At the r²SCAN level, Ag8 Ga5 Mg3 [Pm-3m, #221] shows a bulk modulus B0 of 81 GPa. At the r²SCAN level, Zr2H [P-3m1] shows a mean atomic volume of 16.6 Å³/atom. At the r2SCAN+rVV10 level, S3 Sb1 Tl3 [R3m, #160] shows a shear modulus of 11 GPa and a Young's modulus of elasticity of 29 GPa. At the r2SCAN+rVV10 level, Fe1 O8 Tc2 [C2/m, #12] (remark: the magnetic order is undecided) shows a maximum local moment m_max of 3.59 Bohr magnetons, a saturation magnetic polarisation Js of 0.30 T, a magnitude of the spin polarisation P at the Fermi energy of 100 % and an E(lowest non-FM order) − E(FM) of 1.6 meV per magnetic atom. At the r²SCAN level, Pd2Pb13Bi2 [I4/m] shows a magnetization M of 0.00 μB/atom. At the PET-OMat, by classical dynamics at 300 K level, copper(II) orthovanadate [P-1, #2] (temperature: 800) shows a linear expansion coefficient α at 300 K from uMLIP molecular dynamics of 28.5 10⁻⁶/K. According to r²SCAN, Ga1 Pt3 [I4/mmm, #139] has a mean atomic volume of 15.1 Å³/atom. When Ga1 Pt3 (P4/mbm) is measured, the volume is 14.76 Å³/atom (diffraction). According to r²SCAN, La2ScAlO6 [P21/c] has a density of 6.12 g/cc and a cohesive energy (E_coh) of 6.96 eV atom⁻¹.